{"compound": "CoTa₂W₂", "space_group": "I4/mmm", "system": "on the lattice of Ta2W2Ru", "method": "PET-OMat-S (machine-learned potential)", "stiffness matrix element C44 [GPa]": 71.37, "Poisson's ratio (Voigt–Reuss–Hill average)": 0.343, "longitudinal acoustic velocity (polycrystalline average) [km s⁻¹]": 4.280, "S-wave velocity of the polycrystalline material [km s⁻¹]": 2.094, "θD from elastic constants [K]": 275.1}
{"compound": "CdHfO3", "space_group": "R-3", "method": "MACE-MPA-0 (machine-learned potential)", "stiffness matrix element C44 [GPa]": 26.87, "Poisson's ratio (Voigt–Reuss–Hill average)": 0.361, "longitudinal acoustic velocity (polycrystalline average) [km s⁻¹]": 4.771, "S-wave velocity of the polycrystalline material [km s⁻¹]": 2.224, "θD from elastic constants [K]": 312.9}
{"compound": "Sr3ZrTi2O9", "space_group": "P-3m1", "method": "rigid-ion Morse (force field)", "stiffness matrix element C44 [GPa]": 88.12, "Poisson's ratio (Voigt–Reuss–Hill average)": 0.270, "longitudinal acoustic velocity (polycrystalline average) [km s⁻¹]": 7.558, "S-wave velocity of the polycrystalline material [km s⁻¹]": 4.241, "θD from elastic constants [K]": 600.8}
{"compound": "AlAs₄GaIn₂", "space_group": "P3m1", "method": "DFT-PBEsol", "stiffness matrix element C44 [GPa]": 25.22, "Poisson's ratio (Voigt–Reuss–Hill average)": 0.286, "empirical-model Hv [GPa]": 4.629, "longitudinal acoustic velocity (polycrystalline average) [km s⁻¹]": 4.478, "S-wave velocity of the polycrystalline material [km s⁻¹]": 2.452, "θD from elastic constants [K]": 276.6}
{"compound": "GeNbRu", "space_group": "P6̄m2", "method": "PET-OMAD-S (machine-learned potential)", "stiffness matrix element C44 [GPa]": 55.75, "Poisson's ratio (Voigt–Reuss–Hill average)": 0.338, "longitudinal acoustic velocity (polycrystalline average) [km s⁻¹]": 5.614, "S-wave velocity of the polycrystalline material [km s⁻¹]": 2.780, "θD from elastic constants [K]": 376.1}
{"compound": "Zr2NbGe2", "space_group": "P4/mbm", "method": "SevenNet-l3i5 (machine-learned potential)", "stiffness matrix element C44 [GPa]": 55.82, "Poisson's ratio (Voigt–Reuss–Hill average)": 0.337, "longitudinal acoustic velocity (polycrystalline average) [km s⁻¹]": 5.357, "S-wave velocity of the polycrystalline material [km s⁻¹]": 2.657, "θD from elastic constants [K]": 333.3}
{"compound": "HfPt₈", "space_group": "I4/mmm", "method": "PET-OMat-S (machine-learned potential)", "stiffness matrix element C44 [GPa]": 102.7, "Poisson's ratio (Voigt–Reuss–Hill average)": 0.349, "longitudinal acoustic velocity (polycrystalline average) [km s⁻¹]": 4.052, "S-wave velocity of the polycrystalline material [km s⁻¹]": 1.949, "θD from elastic constants [K]": 259.2}
{"compound": "LiPtSn", "space_group": "F4̄3m", "method": "DFT-r2SCAN", "stiffness matrix element C44 [GPa]": 16.89, "Poisson's ratio (Voigt–Reuss–Hill average)": 0.412, "longitudinal acoustic velocity (polycrystalline average) [km s⁻¹]": 3.481, "S-wave velocity of the polycrystalline material [km s⁻¹]": 1.345, "θD from elastic constants [K]": 168.8}
{"compound": "BrCdPSr", "space_group": "R3m", "method": "DFT-r2SCAN", "stiffness matrix element C44 [GPa]": 0.36}
{"compound": "PbTe", "space_group": "P6₃/mmc", "system": "started as NiAs type", "method": "DFT (LDA)", "stiffness matrix element C44 [GPa]": 41.87, "Poisson's ratio (Voigt–Reuss–Hill average)": 0.300, "longitudinal acoustic velocity (polycrystalline average) [km s⁻¹]": 2.972, "S-wave velocity of the polycrystalline material [km s⁻¹]": 1.589, "θD from elastic constants [K]": 165.2, "experiment": "PbTe (Fm-3m): Poisson's ratio = 0.256 (isotropic average of measured elastic constants), longitudinal speed of sound = 2910 m/s (300 K, ultrasonic pulse-echo), transverse speed of sound = 1610 m/s (300 K, ultrasonic pulse-echo); PbTe (cubic, Fm-3m): Debye temperature = 125 K (single crystal)"}
{"compound": "GaBP2", "space_group": "P-4m2", "system": "on the lattice of GaBAs2", "method": "MACE-MPA-0 (machine-learned potential)", "stiffness matrix element C44 [GPa]": 49.38, "Poisson's ratio (Voigt–Reuss–Hill average)": 0.189, "longitudinal acoustic velocity (polycrystalline average) [km s⁻¹]": 5.874, "S-wave velocity of the polycrystalline material [km s⁻¹]": 3.637, "θD from elastic constants [K]": 451.2}
{"compound": "Co₃Cr", "space_group": "I4/mmm", "method": "MEAM (force field)", "stiffness matrix element C44 [GPa]": 69.04, "Poisson's ratio (Voigt–Reuss–Hill average)": 0.352, "longitudinal acoustic velocity (polycrystalline average) [km s⁻¹]": 5.714, "S-wave velocity of the polycrystalline material [km s⁻¹]": 2.730, "θD from elastic constants [K]": 409.4}
{"compound": "CsF₆U", "space_group": "R3̄", "method": "DFT-PBEsol", "stiffness matrix element C44 [GPa]": 3.09, "largest local magnetic moment (spin contribution) [μ_B]": 0.838, "Poisson's ratio (Voigt–Reuss–Hill average)": 0.245, "longitudinal acoustic velocity (polycrystalline average) [km s⁻¹]": 1.819, "S-wave velocity of the polycrystalline material [km s⁻¹]": 1.057, "θD from elastic constants [K]": 128.9}
{"compound": "ordered Hf₀.₇₅Ti₀.₂₅Fe", "space_group": "P4/mmm", "method": "SevenNet-l3i5 (machine-learned potential)", "stiffness matrix element C44 [GPa]": 28.49, "Poisson's ratio (Voigt–Reuss–Hill average)": 0.397, "longitudinal acoustic velocity (polycrystalline average) [km s⁻¹]": 4.583, "S-wave velocity of the polycrystalline material [km s⁻¹]": 1.895, "θD from elastic constants [K]": 260.0}
{"compound": "AuRu₂Y₃", "space_group": "P4/mmm", "method": "PET-OMat-S (machine-learned potential)", "stiffness matrix element C44 [GPa]": 31.62, "Poisson's ratio (Voigt–Reuss–Hill average)": 0.332, "longitudinal acoustic velocity (polycrystalline average) [km s⁻¹]": 4.088, "S-wave velocity of the polycrystalline material [km s⁻¹]": 2.049, "θD from elastic constants [K]": 248.5}
{"compound": "Au₃CrNi₄", "space_group": "I4/mmm", "method": "PET-OMat-S (machine-learned potential)", "stiffness matrix element C44 [GPa]": 83.59, "Poisson's ratio (Voigt–Reuss–Hill average)": 0.299, "longitudinal acoustic velocity (polycrystalline average) [km s⁻¹]": 3.861, "S-wave velocity of the polycrystalline material [km s⁻¹]": 2.068, "θD from elastic constants [K]": 288.2}
{"compound": "As₂BiK₄SbZn₄", "space_group": "I4mm", "method": "DFT-PBEsol", "stiffness matrix element C44 [GPa]": 12.83, "Poisson's ratio (Voigt–Reuss–Hill average)": 0.248, "longitudinal acoustic velocity (polycrystalline average) [km s⁻¹]": 3.157, "S-wave velocity of the polycrystalline material [km s⁻¹]": 1.827, "θD from elastic constants [K]": 203.1}
{"compound": "Cu₂MnPt₂", "space_group": "R3̄m", "system": "on the lattice of Pt2Cu2Al", "method": "PET-OMat-S (machine-learned potential)", "stiffness matrix element C44 [GPa]": 63.39, "Poisson's ratio (Voigt–Reuss–Hill average)": 0.309, "longitudinal acoustic velocity (polycrystalline average) [km s⁻¹]": 4.269, "S-wave velocity of the polycrystalline material [km s⁻¹]": 2.243, "θD from elastic constants [K]": 309.4}
{"compound": "FeGe₂O₆Zn", "space_group": "R3", "method": "PET-OMat-S (machine-learned potential)", "stiffness matrix element C44 [GPa]": 25.44, "Poisson's ratio (Voigt–Reuss–Hill average)": 0.352, "longitudinal acoustic velocity (polycrystalline average) [km s⁻¹]": 6.244, "S-wave velocity of the polycrystalline material [km s⁻¹]": 2.987, "θD from elastic constants [K]": 457.1}
{"compound": "At₂Cl₂Cs₂Sn", "space_group": "I4/mmm", "method": "PET-MAD-S 1.6 (machine-learned potential)", "stiffness matrix element C44 [GPa]": 5.60, "Poisson's ratio (Voigt–Reuss–Hill average)": 0.253}
{"compound": "perovskite-type BRh₃Sm", "method": "DFT-PBEsol", "stiffness matrix element C44 [GPa]": 57.69, "largest local magnetic moment (spin contribution) [μ_B]": 5.157, "Poisson's ratio (Voigt–Reuss–Hill average)": 0.322, "longitudinal acoustic velocity (polycrystalline average) [km s⁻¹]": 5.200, "S-wave velocity of the polycrystalline material [km s⁻¹]": 2.666, "θD from elastic constants [K]": 363.8}
{"compound": "CsCuF₆", "space_group": "R3̄", "method": "DFT-r2SCAN", "stiffness matrix element C44 [GPa]": 1.37, "Poisson's ratio (Voigt–Reuss–Hill average)": 0.369, "longitudinal acoustic velocity (polycrystalline average) [km s⁻¹]": 2.384, "S-wave velocity of the polycrystalline material [km s⁻¹]": 1.085, "θD from elastic constants [K]": 143.3}
{"compound": "ordered Mg₀.₂₅Hg₀.₇₅Te", "space_group": "P4̄m2", "method": "DFT-PBEsol", "stiffness matrix element C44 [GPa]": 18.18, "Poisson's ratio (Voigt–Reuss–Hill average)": 0.354, "longitudinal acoustic velocity (polycrystalline average) [km s⁻¹]": 2.888, "S-wave velocity of the polycrystalline material [km s⁻¹]": 1.372, "θD from elastic constants [K]": 141.4}
{"compound": "CHf₂S", "space_group": "P6₃/mmc", "system": "on the lattice of Hf2CSe", "method": "PET-MAD-S 1.6 (machine-learned potential)", "stiffness matrix element C44 [GPa]": 106.9, "Poisson's ratio (Voigt–Reuss–Hill average)": 0.182, "longitudinal acoustic velocity (polycrystalline average) [km s⁻¹]": 5.184, "S-wave velocity of the polycrystalline material [km s⁻¹]": 3.232, "θD from elastic constants [K]": 422.8}
{"compound": "ordered Mg₀.₂₅Zn₀.₇₅Te", "space_group": "P4̄3m", "method": "DFT-r2SCAN", "stiffness matrix element C44 [GPa]": 27.96, "Poisson's ratio (Voigt–Reuss–Hill average)": 0.303, "longitudinal acoustic velocity (polycrystalline average) [km s⁻¹]": 3.817, "S-wave velocity of the polycrystalline material [km s⁻¹]": 2.030, "θD from elastic constants [K]": 217.7}
{"compound": "Au₅Hf₃", "space_group": "P4/mmm", "method": "SevenNet-0 (machine-learned potential)", "stiffness matrix element C44 [GPa]": 24.79, "Poisson's ratio (Voigt–Reuss–Hill average)": 0.450, "longitudinal acoustic velocity (polycrystalline average) [km s⁻¹]": 3.236, "S-wave velocity of the polycrystalline material [km s⁻¹]": 0.974, "θD from elastic constants [K]": 123.8}
{"compound": "AgGaPdZn", "space_group": "F4̄3m", "method": "DFT-PBEsol", "stiffness matrix element C44 [GPa]": 62.18, "Poisson's ratio (Voigt–Reuss–Hill average)": 0.403}
{"compound": "CuMg₂Zr", "space_group": "I4/mmm", "method": "EAM (force field)", "stiffness matrix element C44 [GPa]": 52.95, "Poisson's ratio (Voigt–Reuss–Hill average)": 0.340, "longitudinal acoustic velocity (polycrystalline average) [km s⁻¹]": 5.219, "S-wave velocity of the polycrystalline material [km s⁻¹]": 2.572, "θD from elastic constants [K]": 322.9}
{"compound": "Co₄NiPd", "space_group": "P6̄m2", "method": "MACE-MPA-0 (machine-learned potential)", "stiffness matrix element C44 [GPa]": 73.77, "Poisson's ratio (Voigt–Reuss–Hill average)": 0.299, "longitudinal acoustic velocity (polycrystalline average) [km s⁻¹]": 5.726, "S-wave velocity of the polycrystalline material [km s⁻¹]": 3.064, "θD from elastic constants [K]": 447.9}
{"compound": "Ba₂O₅Sc₂", "space_group": "P4/mmm", "system": "at 20 GPa", "method": "PET-MAD-S 1.6 (machine-learned potential)", "stiffness matrix element C44 [GPa]": 70.19, "Poisson's ratio (Voigt–Reuss–Hill average)": 0.333, "longitudinal acoustic velocity (polycrystalline average) [km s⁻¹]": 6.900, "S-wave velocity of the polycrystalline material [km s⁻¹]": 3.452, "θD from elastic constants [K]": 482.3}
{"compound": "Be3HgSe4", "space_group": "P-43m", "method": "DFT (LDA)", "stiffness matrix element C44 [GPa]": 43.03, "Poisson's ratio (Voigt–Reuss–Hill average)": 0.301, "longitudinal acoustic velocity (polycrystalline average) [km s⁻¹]": 4.564, "S-wave velocity of the polycrystalline material [km s⁻¹]": 2.437, "θD from elastic constants [K]": 303.2}
{"compound": "RbSbSr", "space_group": "P6₃/mmc", "method": "MACE-MPA-0 (machine-learned potential)", "stiffness matrix element C44 [GPa]": 20.38, "Poisson's ratio (Voigt–Reuss–Hill average)": 0.243, "longitudinal acoustic velocity (polycrystalline average) [km s⁻¹]": 3.283, "S-wave velocity of the polycrystalline material [km s⁻¹]": 1.914, "θD from elastic constants [K]": 189.8}